Calculated properties

| formula | space group | system | functional | result | lab value |
|---|---|---|---|---|---|
| γ-titanium aluminide | P4/mmm | - | DFT (r2SCAN) | lowest ω$_{opt}$(Γ) (< 0 if imaginary) 279.6 cm-1 | - |
| Ba$_2$MnP$_2$O$_8$ | C2/m | +1.6% biaxial strain in the (001) plane, other dimensions held | PBEsol+DMFT | long-time d-shell moment in the paramagnet (maximum over sites) 4.859 μ_B; maximum instantaneous local moment of a d shell 4.873 μ_B | - |
| U3RuRh2Sn3 | P-6 | - | DFT (PBEsol) | DOS within ~0.2 eV of E$_F$ 1.823 states/eV per atom; spin polarization around the Fermi energy 85.65 %; largest single-site spin moment (m$_{max}$) 1.840 μ_B | - |
| IrSn$_2$ | Fm$\bar{3}$m | - | MS2 | volume 21.1 Å³/atom | volume 21.22 Å³/atom (diffraction) |